HSE06 run on GdCuSTe (R3̄m), -0.5% uniaxial strain along [0001] finished: calculated band gap = 1.70 eV
HSE06 run on 2H-WTe₂, at 1 GPa finished: calculated band gap = 1.17 eV; vs experiment: WTe2 (6-layer polytype, Pmn21): band gap 0.03 eV (film, doped, 2 layers, 10 K, ARPES)